(110) TaLi5O5 surface (C2/m, monoclinic); DFT (r2SCAN); surface energy: 0.8 J/m²
B2 CuPd; DFT-PBEsol; shear modulus: 53 GPa; Young's modulus: 145 GPa
(111) orthorhombic Cr2B surface; DFT (r2SCAN); surface energy: 3.3 J/m²
Cs2Zr(BO3)2 (R-3m); r²SCAN+rVV10; density: 4.66 g/cm³; energy above competing phases: -9 meV/atom; cohesive energy: 6.20 eV/atom
CoLu3C4 (Immm, orthorhombic); DFT (r2SCAN); density: 10.49 g/cm³; energy above competing phases: 62 meV/atom; cohesive energy: 6.39 eV/atom; states at Fermi level: 0.24 per eV per atom
CuNd2Te4 (P21, monoclinic); DFT (r2SCAN); volume: 30 Å³ per atom
beta-MoB (Cmcm); DFT (r2SCAN); density: 8.61 g/cm³; energy above competing phases: 12 meV/atom; cohesive energy: 6.42 eV/atom; states at Fermi level: 0.43 per eV per atom; vs experiment: density = 8.4 g/cm³ (β)
Rb2Te3 (Pnma, orthorhombic); r²SCAN+rVV10; volume: 40 Å³ per atom; vs experiment: volume = 40.83 Å³/atom (diffraction)
Co4Fe3Ge2 (P-3m1, trigonal), single copper impurity atom; DFT (r2SCAN); heat of solution of Cu: 0.50 eV; heat of solution of Cu at saturation: 0.50 eV; change of volume by one atom of Cu: 1.9 Å³; excess of the heat at saturation over that from the element: 0.00 eV
Sc4GeS2 (Cmcm, orthorhombic); DFT (r2SCAN); shear modulus: 52 GPa; Young's modulus: 133 GPa
Heusler InCu2La; DFT (r2SCAN); shear modulus: 24 GPa; Young's modulus: 65 GPa
Ag3Mg13 (P-6m2, hexagonal); DFT (r2SCAN); density: 3.27 g/cm³; energy above competing phases: 28 meV/atom; cohesive energy: 2.01 eV/atom; states at Fermi level: 0.28 per eV per atom